Computed values

## L12 Au$_3$Pd in Pm-3m, no. 221, -1.5% uniaxial strain along [001]
GGA-PBEsol results
volume: 16.3 Å³ per atom

## HgCd$_2$S$_2$Se in Imm2, no. 44
GGA-PBEsol results
remark: without LO-TO splitting
ω$_{max}$(Γ): 281 cm⁻¹

## CoOs$_3$La$_5$O$_{16}$ in P-1, no. 2
PBE+U results
volume: 13.1 Å³ per atom

## ZnAu$_3$ in Pm-3m, no. 221
GGA-PBEsol results
volume: 16.3 Å³ per atom
experimental value: ZnAu3 (Cmce): volume 16.26 Å³/atom (diffraction)

## AlBN$_2$ in Cm, no. 8
GGA-PBEsol results
remark: doubtful
hole eff. mass (directional harmonic avg.): 0.939 mₑ

## TiPbO$_2$Te in I4mm, no. 107
GGA-PBEsol results
volume: 17.2 Å³ per atom

## GaAlP2 in Cm
MACE-MPA-0+D3(BJ) (machine-learned potential) results
volume: 20.3 Å³ per atom

## Zn$_2$Ge$_2$AsP$_3$ in C2, no. 5, at 3 GPa
HSE06@PBE results
theoretical E$_g$: 1.77 eV

## AlInPAs in R3m, no. 160
GGA-PBE results
cell parameter a: 4.118 angstrom
lattice parameter c: 20.34 angstrom
density ρ: 4.131 g/cc
average nearest-neighbour interatomic distance: 2.498 angstrom

## HgNb in Pmma, no. 51
GGA-PBE results
remark: doubtful: it includes the strain energy of another functional's geometry
formation energy per atom: 0.27 eV per atom

## HfZrO$_4$ in Cmmm, no. 65
GGA-PBE results
theoretical E$_g$^dir: 3.588 eV

## germanium monoselenide, 2D slab, -1.5% biaxial strain in its plane
HSEsol results
theoretical E$_g$^dir: 1.064 eV